Calculated properties

Task: estimate the PBEsol+DMFT result for orthorhombic CaTi2O4 (Cmcm, #63) (sheared by +4.5% between the [100] and [001] axes).
Answer: calculated E_g 0.00 eV

Task: estimate the PBEsol+D3(BJ) result for Al4P3Bi (I-42m).
Answer: calculated E_g 0.61 eV

Task: estimate the r²SCAN result for tetragonal SnGe4Se3Te2 (I4mm, #107).
Answer: calculated E_g 0.38 eV

Q: What does WC give for cubic NbNi2 (Fd-3m, #227) (+0.8% (001) biaxial strain)?
A: The calculated E_g is 0.00 eV.

Task: estimate the BEEF-vdW result for Ag3Ni2F7 (I4/mmm) (at 16 GPa).
Answer: calculated E_g 0.54 eV

Task: estimate the LDA (VWN) result for PuSb (Fm-3m).
Answer: calculated E_g 0.00 eV

Task: estimate the LDA result for orthorhombic BaPtO3 (Cmcm, #63) (in the SrPtO3 lattice).
Answer: calculated E_g 0.63 eV

Q: What does LDA give for tetragonal Pd2AuMg (P4_2/mmc, #131)?
A: The calculated E_g is 0.00 eV.

Task: estimate the r²SCAN result for rhombohedral Hf2MoMn3 (R-3m, #166) (remark: doubtful).
Answer: calculated E_g 0.00 eV

Task: estimate the LDA result for monoclinic TiSnPt2S8 (P2/m, #10) (remark: doubtful: it relaxed to a cell whose proportions differ from the given one's by over 8%).
Answer: calculated E_g 0.00 eV

Q: What does HSE give for rhombohedral GaAl6P6Sb (R3m, #160)?
A: The calculated E_g is 0.44 eV.

Q: What does optB88-vdW give for Fe6AlGe (P-6m2) (spins alternating (0001) planes)?
A: The calculated E_g is 0.00 eV.

Q: What does HSE give for tetragonal Tl2GeI4 (I4/mmm, #139) (in the Cs2GeI4 lattice)?
A: The calculated E_g is 1.21 eV.

Task: estimate the r2SCAN50 result for orthorhombic Cs2UO4 (Cmmm, #65).
Answer: calculated E_g 7.32 eV

Q: What does HISS give for monoclinic HfZrTi2S4Se4 (C2/m, #12)?
A: The calculated E_g is 0.82 eV.

Q: What does r2SCAN+D3(BJ) give for monoclinic Hf2Sn3Te10 (C2/m, #12)?
A: The calculated E_g is 0.00 eV.

Q: What does PBEsol+SOC give for Co2In (P63/mmc)?
A: The calculated E_g is 0.00 eV.

Task: estimate the GGA-PBEsol result for monoclinic ZrScCu2Si2 (P2_1/m, #11).
Answer: calculated E_g 0.00 eV

Experimentally, AgAlSe2 (I-42d) has a band gap of 2.55 eV (chalcopyrite).
Task: estimate the r²SCAN result for chalcopyrite AgAlSe2.
Answer: calculated E_g 1.78 eV

Q: What does HSE give for Sr2Pb4O4BrCl3 (P1) (-3% biaxial strain in the (001) plane)?
A: The calculated E_g is 3.10 eV.

Measurements on unstrained MoP (P-6m2) find a band gap of 0 eV (a metal, no gap).
Task: estimate the GGA-PBEsol result for hexagonal MoP (sheared by +3.6% between the [11-20] and [0001] axes).
Answer: calculated E_g 0.00 eV

Q: What does evGW0@r2SCAN give for monoclinic Cd4GeSiO8 (P2/m, #10) (+0.8% (010) biaxial strain)?
A: The calculated E_g is 2.12 eV.

Task: estimate the r²SCAN result for trigonal Cs2NiTeO6 (P-3m1, #164) (at p = 16 GPa).
Answer: calculated E_g 1.82 eV

In experiments on unstrained TlInTe2 (I4/mcm), the band gap is 0.86 eV (indirect).
Q: What does GGA-PBEsol give for TlSe-type TlInTe2 (-2% (100) biaxial strain) (remark: doubtful: the gap is so narrow that the bands may be crossed or inverted)?
A: The calculated E_g is 0.14 eV.